{"formula": "CaO", "case": "+3% [110] uniaxial strain", "xc": "r2SCAN", "calculated min. direct gap [eV]": 4.465, "expt.": "unstrained CaO (NaCl type, Fm-3m): smallest direct gap 6.88 eV (single crystal, 2 K, direct gap at X point)"}
{"formula": "tetragonal CdHg2ZnTe4", "sg": "P-4m2", "case": "-2% (110) biaxial strain", "xc": "GW (G0W0@HSE06)", "calculated min. direct gap [eV]": 0.899}
{"formula": "rhombohedral perovskite LaAlO3", "case": "+1.6% strain along the [0001] axis, no transverse cell relaxation", "xc": "PBEsol+D3", "calculated min. direct gap [eV]": 3.817, "expt.": "unstrained LaAlO3 (R-3c): band gap 5.6 eV (single crystal, optical measurement)"}
{"formula": "rhombohedral SrMgS2O8", "sg": "R-3", "xc": "HSE06", "calculated min. direct gap [eV]": 8.264}
{"formula": "tetragonal In2Al2PAs3", "sg": "P-4m2", "case": "+2% (110) biaxial strain", "xc": "HSE06", "calculated min. direct gap [eV]": 1.406, "ΔE vs. the undeformed cell [meV atom⁻¹]": 6.180, "mean in-plane normal stress in the tension-positive convention [GPa]": 1.949}
{"formula": "tetragonal ordered Al0.5In0.5O", "sg": "I4mm", "case": "-1% [110] uniaxial strain", "xc": "HLE17", "calculated min. direct gap [eV]": 2.981}
{"formula": "InGa2AlP4", "sg": "P3m1", "xc": "HSEsol", "calculated min. direct gap [eV]": 1.795}
{"formula": "monoclinic Li2CdGeSe2Te2", "sg": "C2", "xc": "HSE06", "calculated min. direct gap [eV]": 1.961, "mh* (harmonic average over directions) [m_0]": 0.485}
{"formula": "triclinic CaZrPbO5", "sg": "P-1", "xc": "DD-RSH-CAM+SOC", "calculated min. direct gap [eV]": 4.245}
{"formula": "hexagonal KLaO2", "sg": "P6_3/mmc", "xc": "PBEsol", "calculated min. direct gap [eV]": 3.815}
{"formula": "trigonal Hf2N2S", "sg": "P-3m1", "case": "at a pressure of 8 GPa", "xc": "WC", "calculated min. direct gap [eV]": 1.903}
{"formula": "rhombohedral B5P2AsSb2", "sg": "R3m", "xc": "r2SCAN", "calculated min. direct gap [eV]": 1.379}
{"formula": "monoclinic Sc3BiSeTe5", "sg": "Cm", "case": "+2% (100) biaxial strain", "xc": "M05-2X", "calculated min. direct gap [eV]": 3.569}
{"formula": "Zn2SnO4", "sg": "Imma", "xc": "OFR2", "remark": "doubtful: the gap is so narrow that the bands may be crossed or inverted", "calculated min. direct gap [eV]": 0.192}
{"formula": "hexagonal AuCuIn2O4", "sg": "P-6m2", "xc": "TASK", "calculated min. direct gap [eV]": 1.486}
{"formula": "Sn2Cd2SSe3", "sg": "R3m", "case": "on the lattice of Sn2Ge2SSe3", "xc": "HSE06", "calculated min. direct gap [eV]": 0.860}